vdW-DF-cx run on AlB4N3P2 (space group Cm) finished: mean density of states in a window of roughly ±0.2 eV centred on EF = 0.161 states/eV per atom
TASK run on Ba2CuNiO4 (space group C2/m), biaxially strained by -2% in the (001) plane finished: total magnetic moment per atom = 0.12 μB per atom
HSE06 run on RbGaBr3 (space group C2/m) finished: calculated minimum direct energy gap = 4.116 eV
r²SCAN run on Ti2SnGeO8 (space group Cmmm) finished: formation energy per atom = -2.60 eV atom⁻¹
HSE06 run on MgLaAg2Cu2 (space group P-3m1), at the lattice parameters of MgLaAg2Zn2 finished: calculated energy band gap = 0.00 eV
r2SCAN+SOC run on Cd2Y6Ga3Si (space group I4mm) finished: mean density of states in a window of roughly ±0.4 eV centred on EF = 0.536 states/eV per atom
r²SCAN run on Cs2RuBr6 (space group Fm-3m) finished: ρ_calc = 4.523 g cm⁻³, average nearest-neighbor distance ⟨dNN⟩ = 2.791 Å, a = 10.75 Å, mean bond length between the Cs site and its 12 nearest neighbours = 3.806 Å
B3PW91 run on Be2SeTe (space group I-42d), biaxially strained by +2.25% in the (100) plane finished: calculated energy band gap = 3.23 eV
r²SCAN run on 2H-ScCuO2, +2% uniaxial strain parallel to [0001] finished: a = 3.195 Å, lattice parameter c = 11.58 Å, ρ_calc = 4.560 g cm⁻³, average nearest-neighbor distance ⟨dNN⟩ = 1.915 Å, shortest O nearest-neighbour distance = 1.846 Å, longest O–neighbour distance in the first coordination sphere = 1.846 Å; vs experimental value: unstrained ScCuO2 (P63/mmc): a = 3.216, c = 11.408 Å (50 K, diffraction)
rSCAN run on epsilon-titanium monoxide, biaxially strained by +3% in the (0001) plane finished: mean density of states in a window of roughly ±0.2 eV centred on EF = 0.129 states/eV per atom, energy relative to the unstrained structure = 24.75 meV atom⁻¹, half-trace of the in-plane stress tensor (compression negative) = 13.01 GPa
r²SCAN run on La4CuIn3 (space group Pmm2), +1% [010] uniaxial strain, lateral dimensions fixed finished: lowest ω_opt(Γ) (< 0 if imaginary) = 24.67 1/cm
PBEsol run on TiPtCu2 (space group I4/mmm) finished: elastic stiffness coefficient c13 = 161.3 GPa, elastic stiffness coefficient c33 = 241.4 GPa, elastic stiffness coefficient c44 = 119.7 GPa, ħω_p (directional average) = 4.448 eV, unscreened plasma energy in the basal plane = 4.987 eV, Drude ħω_p (c-axis component) = 3.100 eV
r2SCAN+D3(BJ) run on CdI2-type silicon disulfide (remark: without LO-TO splitting) finished: highest optical phonon frequency at Γ = 579 1/cm; vs experimental value: SiS2 (bulk chain structure of edge-sharing tetrahedra, Ibam): highest zone-centre phonon = 630 cm⁻¹ (Raman)
PET-OMAD-S+D3(BJ) (machine-learned potential) run on Cu2SnCl6 (space group R3) finished: formation energy per atom = -0.79 eV atom⁻¹
LDA run on K2GeF2Cl4 (space group I4/mmm) (remark: doubtful: it includes the strain energy of another functional's geometry) finished: formation energy per atom = -2.00 eV atom⁻¹
PBEsol run on SbGaSO6 (space group P312) finished: atomic volume = 10.9 Å3/atom